DFT results

SG4 gives rhombohedral Ag2Zn3Ga3 (R32, No. 155) a volume of 15.8 Å³ per atom.
DFT-r2SCAN predicts that cubic perovskite TlCaF3 (remark: doubtful: two programs disagree under PBEsol) has a volume of 17.6 Å³ per atom.
PET-OMat-S (machine-learned potential) gives trigonal Ru2NiCu5 (P3m1, No. 156) a volume of 12.4 Å³ per atom.
PET-OMat-S (machine-learned potential) predicts that monoclinic AgSnAs (C2, No. 5) has a volume of 26.5 Å³ per atom.
MACE-MPA-0 (machine-learned potential) predicts that tetragonal indium monosulfide (P4_12_12, No. 92) has a volume of 33.4 Å³ per atom. When InS (Pnnm) is measured, the volume is 23.29 Å³/atom (diffraction).
DFT-HSE06 predicts that orthorhombic copper zinc silicon selenide (Pmn2_1, No. 31) (+1% biaxial strain in the (010) plane) has a volume of 21.7 Å³ per atom.
r²SCAN+D3(BJ) gives monoclinic Hf2Sn3Se10 (C2/m, No. 12) (+0.75% biaxial strain in the (001) plane) a volume of 26.4 Å³ per atom.
HSE06+D3 gives monoclinic C4H7BrClNS2 (Cc, No. 9) (at 2 GPa) a volume of 11.8 Å³ per atom.
DFT-r2SCAN gives La4Ga3Sn (Pmm2) a volume of 29.2 Å³ per atom.
SevenNet-0 (machine-learned potential) predicts that orthorhombic MoNi5 (Cmmm, No. 65) has a volume of 11.5 Å³ per atom.
WC predicts that orthorhombic ZrV2N (Cmmm, No. 65) has a volume of 13.1 Å³ per atom.
DFT-HSE06 predicts that Ca2Mg2SiGe (Pmc21) has a volume of 23.1 Å³ per atom.
AM05 predicts that orthorhombic Au3PSe4 (Pmn2_1, No. 31) has a volume of 24.1 Å³ per atom.
PET-OMat-S (machine-learned potential) predicts that tetragonal LaCu4Sn2 (I4/mcm, No. 140) has a volume of 18.5 Å³ per atom.
r²SCAN+D3(BJ) predicts that Se2S (P1) has a volume of 29.5 Å³ per atom.
r²SCAN+rVV10 gives trigonal PtZrSnSe6 (P-31m, No. 162) a volume of 24.8 Å³ per atom.
DFT-PBEsol gives W (Im-3m) (-1% uniaxial strain along [110]) a volume of 15.6 Å³ per atom. Experimentally, unstrained W (Im-3m) has a volume of 15.85 Å³/atom (298 K, diffraction).
PET-OMAD-S+D3(BJ) (machine-learned potential) predicts that C16H6N4O4 (P21) (at 4.5 GPa) has a volume of 8.7 Å³ per atom. In experiments on C16H6N4O4 (P21) at ambient pressure, the volume is 10.83 Å³/atom (100 K, diffraction).
PET-OMat-S (machine-learned potential) predicts that monoclinic Ti4CoAl3 (Cm, No. 8) (-0.5% biaxial strain in the (001) plane) has a volume of 15.5 Å³ per atom.
DFT-PBEsol gives rhombohedral Fe6C3N2 (R-3m, No. 166) (at 2 GPa) a volume of 8.8 Å³ per atom.
PET-OMat-S+D3(BJ) (machine-learned potential) predicts that MgCdZn4Se6 (P3m1) has a volume of 24.2 Å³ per atom.
DFT-PBEsol gives monoclinic HfTi2PdNi3P4 (Pm, No. 6) a volume of 13.9 Å³ per atom.
MACE-MPA-0 (machine-learned potential) predicts that tetragonal CrNb4 (I4/m, No. 87) has a volume of 16.8 Å³ per atom.
TM predicts that Sc3Ru2Ga (P4/mmm) (+1% biaxial strain in the (001) plane) has a volume of 17.2 Å³ per atom.
MACE-MPA-0 (machine-learned potential) predicts that monoclinic Ca4Au2O (P2_1/m, No. 11) has a volume of 26.7 Å³ per atom.
PBEsol+SOC predicts that t-hafnium oxide has a volume of 10.8 Å³ per atom. As measured, HfO2 (P21/c) has a volume of 11.53 Å³/atom (diffraction).
PET-OMat-S (machine-learned potential) gives Co3Ga2In2 (R-3m) (+1.5% biaxial strain in the (10-10) plane) a volume of 15.6 Å³ per atom.
PET-MAD-S 1.6+D3(BJ) (machine-learned potential) predicts that hexagonal Sc5C3N (P6_3mc, No. 186) has a volume of 15.4 Å³ per atom.
DFT-PBEsol gives rhombohedral MoAl5 (R-3c, No. 167) a volume of 15.2 Å³ per atom. In experiments on it, the volume is 15.47 Å³/atom (diffraction).
DFT-PBEsol predicts that Co3Ni4 (I4/mmm) (+1.6% uniaxial strain along [001]) has a volume of 10.4 Å³ per atom.
MACE-MPA-0 (machine-learned potential) gives triclinic Ag4SiGeS6 (P1, No. 1) (-2% uniaxial strain along [100]) a volume of 22.2 Å³ per atom.
DFT-PBEsol gives rhombohedral GeSi6C6Sn (R3m, No. 160) a volume of 12.2 Å³ per atom.